Sm9Ga4 (space group I4/m)
functional: r²SCAN
V/N: 27.8 Å³/atom
measured: volume 27.86 Å³/atom (diffraction)

LaRh3C (space group Pm-3m)
functional: r²SCAN
V/N: 15.2 Å³/atom

RaOsO3 (space group P63/mmc)
functional: r²SCAN
V/N: 14.3 Å³/atom

MgMoPoO6 (space group P21212)
functional: r2SCAN+rVV10
V/N: 13.1 Å³/atom

CaRh6Sn3Si (space group P-6m2)
functional: r²SCAN
V/N: 17.1 Å³/atom

Li4FeSnO6 (space group C2)
functional: r2SCAN+U
V/N: 9.2 Å³/atom

LaPt2CuZn (space group I-4m2)
functional: r²SCAN
V/N: 18.9 Å³/atom

Sr2AuGa (space group P21/m)
functional: r²SCAN
V/N: 30.4 Å³/atom

Ba3Pt4Bi4 (space group Immm)
functional: r2SCAN+rVV10
V/N: 28.8 Å³/atom

Y2Ni4PdGa3 (space group P-4m2)
functional: r²SCAN
V/N: 15.9 Å³/atom

CoRh6Pt2 (space group C2/m)
functional: r²SCAN
V/N: 13.9 Å³/atom

BaMnNpO5 (space group C2/c)
functional: r2SCAN+U
V/N: 16.7 Å³/atom

SrCaSn(PO4)2 (space group P21/m)
functional: r²SCAN
V/N: 14.4 Å³/atom

Sr5Si2As6 (space group Pbam)
functional: r2SCAN+rVV10
V/N: 26.8 Å³/atom

BaSr2Cu (space group Cmcm)
functional: r2SCAN+rVV10
V/N: 42.8 Å³/atom

AgCuO2 (space group P21/c)
functional: r²SCAN
V/N: 11.6 Å³/atom
measured: volume 11.88 Å³/atom (diffraction)